Computed values

beta-Sn3N4(0001), 5.2 Å film by DFT (PBEsol) => average nearest-neighbor distance ⟨dNN⟩ 2.010 Å, film thickness (nucleus to nucleus) 4.791 Å, closest atom–atom distance 1.940 Å
RuCoSi2(110) (space group P4/mmm, tetragonal), 6.2 Å film by DFT (PBE) => average nearest-neighbor distance ⟨dNN⟩ 2.399 Å, film thickness (nucleus to nucleus) 4.189 Å, closest atom–atom distance 2.296 Å
Fe2Ni (space group P-3m1), (0001) surface, 4.8 Å film by DFT (PBEsol) => surface energy 2.52 J/m2
SnPbSTe (space group R3m), (11-20) surface, 11.0 Å film by DFT (PBE) => surface energy 0.28 J/m2
InAlNSb (space group P3m1, trigonal), neutral indium-on-antimony antisite (In_Sb), 36-atom cell, from the pure elements by vdW-DF-C09 (remark: doubtful: it includes the strain energy of another functional's geometry) => formation energy 0.63 eV
2H-SiC (space group P63mc, hexagonal) by DFT (LDA) => mean atomic volume 10.1 Å³/atom; vs observed: volume = 10.34 Å³/atom (diffraction)
AuTeI (space group P21/c, monoclinic) by DFT (r2SCAN) => mean atomic volume 35.1 Å³/atom; vs observed: volume = 32.36 Å³/atom (diffraction)
SiGe3N4O2 (space group P1, triclinic) by DFT (PBE) => ΔE_mix vs. Cmc21 Si2N2O and Cmc21 Ge2N2O 2.475 meV/atom